DFT results

compound; space group; case; method; volume [Å³ per atom]; measured
Ba2TiNbO6; P4/mmm; -1% biaxial strain in the (001) plane; optB88-vdW; 13.3; -
AuZnP3; No. 12; uniaxial strain ∥ [100]: -3%; GGA-PBEsol; 17.7; -
tetragonal CaTiO3; I4/mcm; -1% uniaxial strain along [110]; rigid-ion Morse (force field); 11.2; unstrained CaTiO3 (I4/mcm): volume = 11.76 Å³/atom (298 K, diffraction)
AuCuSn8; C222; +1% biaxial strain in the (001) plane; GGA-PBE; 25.7; -
In2GaAlAs4; No. 6; -; PET-OMAD-S (machine-learned potential); 25.4; -
CuAlSiO4; I212121; at 3 GPa; MACE-MPA-0 (machine-learned potential); 11.0; -
SbOCl3; No. 136; at 1.5 GPa; r2SCAN+rVV10; 21.1; -
HfZr2N3; No. 12; C2/m atomic arrangement; SevenNet-l3i5 (machine-learned potential); 12.1; -
Pb3ZrSn2O9; Pmm2; -; r2SCAN+rVV10; 13.9; -
Ba3HfTi2O9; No. 25; uniaxial strain ∥ [010]: +1.6%; r²SCAN; 13.6; -
CsKMoF6; No. 216; -; GGA-PBE; 20.9; -
IrPd2NiGe2; No. 115; uniaxial strain ∥ [001]: +0.8%; GGA-PBE; 14.9; -
Pt3Pd5Si8; No. 6; -; GGA-PBEsol; 14.7; -
D019 Ti3Al; -; -; r²SCAN; 16.6; volume = 16.72 Å³/atom (300 K, diffraction)
rutile TiO2; No. 136; -; Buckingham (force field); 10.1; volume = 10.41 Å³/atom (diffraction)
In3AlN4; No. 6; uniaxial strain ∥ [100]: -1%; GFN1-xTB (tight binding); 16.0; -
AgSbPCl; No. 38; at 1.5 GPa; PBE+D3(BJ); 20.8; -
Zn2SeTe; No. 160; biaxial ε_∥ = +2.4%, (0001) plane; PET-MAD-S 1.6 (machine-learned potential); 26.5; -
Li2HfO3; C2/m; +2% biaxial strain in the (001) plane; DFT-LDA; 10.4; -
WMoSi4; No. 3; biaxial ε_∥ = +2%, (001) plane; PET-OMat-S (machine-learned potential); 14.0; -
In; No. 166; -; GGA-PBE; 27.5; In (I4/mmm): volume = 26.14 Å³/atom (diffraction)
PtAu; No. 221; -; MACE-MPA-0 (machine-learned potential); 17.0; -
Cd2Zn3O5; R3m; -; CHGNet 0.3.0+D3(BJ) (machine-learned potential); 13.9; -
AgAuCd2Bi2; R3m; -; PET-OMat-S (machine-learned potential); 26.4; -